Computed values

[SCAN] B2 RuGa: formation enthalpy = -0.3 eV atom⁻¹ [lab value: formation enthalpy = -70.8 kJ/mol, or -0.3669 eV/atom (powder, high-temperature direct synthesis calorimetry)]
[GGA-PBEsol] SrCuSnO4 (I4mm): formation enthalpy = -1.6 eV atom⁻¹
[LDA] CoSnH₃ (Cmcm) (remark: doubtful: it includes the strain energy of another functional's geometry): formation enthalpy = 0.0 eV atom⁻¹
[WC] Ti2Ni2GeSi3 (Pm) (remark: doubtful: it includes the strain energy of another functional's geometry): formation enthalpy = -0.5 eV atom⁻¹
[GGA-PBE] AlB₃N₃P (Cm) (remark: doubtful: it includes the strain energy of another functional's geometry): formation enthalpy = -0.6 eV atom⁻¹
[GGA-PBE] ordered Sc₀.₅Al₀.₅N (P3m1): formation enthalpy = -1.7 eV atom⁻¹
[SCAN] KNaSe (F4̄3m): formation enthalpy = -1.2 eV atom⁻¹
[GGA-PBEsol] Pb3Zn2S3Se2 (R3m): formation enthalpy = -0.4 eV atom⁻¹
[GGA-PBEsol] Cd₃S₂Te (P3m1): formation enthalpy = -0.5 eV atom⁻¹
[GGA-PBEsol] Cs₂AuSbBr₆ (P4/mmm): formation enthalpy = -1.1 eV atom⁻¹
[GGA-PBEsol] Cd₃SnSe₃Te (P3m1): formation enthalpy = -0.4 eV atom⁻¹
[optB86b-vdW] rock-salt carborundum (Fm3̄m) (remark: doubtful: it includes the strain energy of another functional's geometry): formation enthalpy = 0.4 eV atom⁻¹ [lab value: SiC (cubic, beta, F-43m): formation enthalpy = -65.3 kJ/mol, or -0.338 eV/atom (298.15 K)]